Calculated properties

According to rev-vdW-DF2, alpha-CF$_4$ has a mean atomic volume of 13.4 A^3/atom. As measured, CF4 (C2/c) has a volume of 13.28 Å³/atom (diffraction). At the r2SCAN meta-GGA level, KTiPSe5 (space group C2/m) shows a mean atomic volume of 28.9 A^3/atom. At the optB86b-vdW level, yttrium carbide (Y$_3$C$_2$) (space group No. 164) shows a mean atomic volume of 20.5 A^3/atom. At the r2SCAN meta-GGA level, V$_4$AlSn intermetallic (space group No. 65) shows a mean atomic volume of 15.3 A^3/atom.